Task: estimate the DFT-PBEsol result for Ba$_{2}$ZrSnO$_{6}$ (space group P4/mmm) (biaxially strained by +2.4% in the (001) plane).
Answer: out-of-plane strain ε$_{⊥}$ for the (001) orientation -1.227 %

Q: What does DFT-r2SCAN give for Sn3N4 (space group P31c)?
A: The wavenumber of the lowest-lying optical phonon at the Brillouin zone centre (negative if imaginary) is 68.26 1/cm.

Q: What does DFT-PBE give for ordered In$_{0.8}$Ga$_{0.2}$Sb$_{0.2}$As$_{0.8}$ (space group I$\bar{4}$m2)?
A: The cell volume per atom is 30 Å3/atom.

Task: estimate the DFT-PBE result for tetragonal BaTiO$_{3}$ (space group P4mm) (under uniaxial strain of +1.6% in the [001] direction, other dimensions fixed).
Answer: calculated minimum direct band gap 2.381 eV
Measurements on unstrained BaTiO3 (tetragonal, P4mm) find a smallest direct gap of 3.13 eV (single crystal, 298 K, from k^2 extrapolation, optical absorption edge).

Task: estimate the DFT-PBEsol result for Cu2O (space group Pn-3m) (+2.4% biaxial strain in the (001) plane) (remark: doubtful).
Answer: direction-averaged in-plane stress σ$_{ip}$ (positive for tension) 1.197 GPa

Task: estimate the PBEsol+SOC result for cubic perovskite LaGaO$_{3}$ (at a pressure of 6 GPa).
Answer: calculated minimum direct band gap 3.502 eV
In the lab, LaGaO3 (Pnma) at ambient pressure shows a band gap of 4.4 eV.

Task: estimate the PET-MAD-S 1.6 (machine-learned potential) result for YIn$_{2}$N$_{3}$ (space group C2/c) (biaxially strained by -4.5% in the (001) plane).
Answer: E$_{strain}$ 65.45 meV per atom and direction-averaged in-plane stress σ$_{ip}$ (positive for tension) -19.05 GPa

Task: estimate the PET-OMat-S (machine-learned potential) result for rhombohedral Ba$_{2}$BiTaO$_{6}$ (uniaxial strain ε = +1% along [0001]).
Answer: cell volume per atom 16 Å3/atom

Task: estimate the DFT (LDA) result for BN (space group Fmm2) (uniaxial strain ε = -1.2% along [100]).
Answer: wavenumber of the lowest-lying optical phonon at the Brillouin zone centre (negative if imaginary) 752.6 1/cm

Task: estimate the PET-OMat-S (machine-learned potential) result for ordered Ge$_{0.5}$Si$_{2.5}$C (space group R3m) ((0001) plane strained biaxially by +2%, remaining dimensions unchanged).
Answer: E$_{strain}$ 7.509 meV per atom and direction-averaged in-plane stress σ$_{ip}$ (positive for tension) 3.882 GPa

Task: estimate the PET-MAD-S 1.6 (machine-learned potential) result for HfTi$_{4}$CN$_{4}$ (space group Imm2).
Answer: wavenumber of the lowest-lying optical phonon at the Brillouin zone centre (negative if imaginary) 132.9 1/cm

Q: What does rSCAN give for ordered GaP$_{0.875}$As$_{0.125}$ (space group Cm)?
A: The reciprocal of the direction-averaged inverse hole effective mass is 0.228 m_0.

Task: estimate the MACE-MPA-0 (machine-learned potential) result for HfZrO4 (space group P-4m2).
Answer: single-crystal elastic constant C11 332.4 GPa, single-crystal elastic constant C12 233.5 GPa, single-crystal elastic constant C13 59.27 GPa, single-crystal elastic constant C33 276.1 GPa and single-crystal elastic constant C44 -12.75 GPa

Q: What does DFT-PBE give for WSnS$_{4}$ (space group I$\bar{4}$)?
A: The lattice parameter a is 6.089 Å, the lattice parameter c is 10.78 Å, the density ρ is 3.578 g/cm³ and the average nearest-neighbor distance is 2.303 Å.

Task: estimate the PET-OMat-S (machine-learned potential) result for Ga$_{2}$Se$_{3}$ (space group P6$_{1}$22) (at a pressure of 3 GPa).
Answer: cell volume per atom 24 Å3/atom
In the lab, Ga2Se3 (Cc) at ambient pressure shows a volume of 24.56 Å³/atom (diffraction).

Task: estimate the rev-vdW-DF2 result for CdPbO$_{2}$ (space group P4mm).
Answer: E$_{form}$ -1.0 eV/atom

Q: What does DFT (LDA) give for ZrGe$_{2}$SiO$_{8}$ (space group Imm2) (at a pressure of 4 GPa)?
A: The cell volume per atom is 10 Å3/atom.

Q: What does DFT-PBEsol give for ordered Na$_{0.75}$Li$_{0.25}$S (space group P$\bar{6}$m2) (uniaxial strain ε = -1% along [0001])?
A: The cell volume per atom is 20 Å3/atom.

Task: estimate the MACE-MPA-0 (machine-learned potential) result for NiCoS$_{2}$ (space group P$\bar{3}$m1).
Answer: wavenumber of the lowest-lying optical phonon at the Brillouin zone centre (negative if imaginary) 11.48 1/cm

Q: What does DFT-r2SCAN give for ZrRu$_{6}$Si$_{6}$ (space group P6/mmm) (using the ZrCo$_{6}$Si$_{6}$ cell parameters)?
A: The average nearest-neighbor distance is 2.341 Å and the mean distance d$_{avg}$ of the 10 nearest atoms from the Ru site is 2.416 Å.

Q: What does r2SCAN+rVV10 give for a sheet of TiBr3 (remark: doubtful: it includes the strain energy of another functional's geometry)?
A: The E$_{form}$ is -1.6 eV/atom.

Task: estimate the DFT-PBE result for FeNiAs$_{6}$ (space group C2/m).
Answer: lattice parameter a 11.74 Å, cell parameter along the b axis 8.310 Å, lattice parameter c 8.306 Å and β (conventional cell) 134.9 degrees

Q: What does DFT-PBEsol give for HfTa2Nb2N5 (space group I4mm) (+1.5% biaxial strain in the (001) plane, other dimensions held)?
A: The direction-averaged in-plane stress σ$_{ip}$ (positive for tension) is 12.09 GPa.

Q: What does PET-OMat-S (machine-learned potential) give for layered LiNiO$_{2}$ (space group R$\bar{3}$m) (biaxially strained by +1.5% in the (0001) plane)?
A: The cell volume per atom is 9 Å3/atom.